CuGa5O8 [F-43m] by PBEsol+D3(BJ) => atomic volume 10.2 A^3/atom
Mn2CoAl [F-43m], uniaxial ε_[001] = +1%, ε_⊥ = 0 by mBJ => maximum local spin moment 3.323 Bohr magnetons
HgGa4Sb4Te [R3m] by PBEsol (remark: without LO-TO splitting) => maximum zone-center phonon frequency (no LO-TO splitting) 216 cm^-1
Zr3AlC [Pm-3m] by HSE06 => electronic density of states near the Fermi level (within about 0.2 eV) 0.329 states/eV per atom
Na2TlInBr4 [P2/m], uniaxially strained by -3% along [100] by PBEsol => computed E_g 2.25 eV
CaIn2Cl4 [C2/m] by r²SCAN (remark: doubtful) => electron effective mass m* 0.66 m0
Li2SiS3 [Cmc21] by r²SCAN => lowest q = 0 optical phonon frequency ν_opt (minus sign if imaginary) 93.90 cm^-1, ⟨ε_∞⟩ 4.057, directionally averaged long-wavelength refractive index 2.014
HgNi [Pm-3m], -2.25% biaxial strain in the (001) plane by r²SCAN (remark: without LO-TO splitting) => maximum zone-center phonon frequency (no LO-TO splitting) 185 cm^-1
fergusonite LaNbO4 [C2/c] by LDA => computed direct band gap 3.745 eV [experimental value: optical gap 4.35 eV (from a fit that allows for excitons, at an unstated temperature, by diffuse reflectance, on a powder)]
KTlTeSe4 [Cm], under biaxial strain of +2.4% in the (001) plane by r²SCAN (remark: doubtful) => ⟨ε_∞⟩ 9.153, directionally averaged long-wavelength refractive index 3.026
BaGa2Po4 [I422] by PBEsol => atomic volume 35.8 A^3/atom
Ag, (110) in-plane biaxial strain of +1.5%, no out-of-plane cell relaxation by r²SCAN => electronic density of states near the Fermi level (within about 0.2 eV) 0.263 states/eV per atom, average v_F 14.58 10⁵ m/s, Drude plasma energy ħω_p averaged over directions 9.222 eV, product of resistivity and electron mean free path, averaged over directions 8.673 10⁻¹⁶ Ω m², strain energy 5.070 meV atom⁻¹, mean biaxial stress (tension positive) 3.111 GPa [experimental value: unstrained Ag (Fm-3m): plasma energy 9.1 eV (Drude, interband term separate)]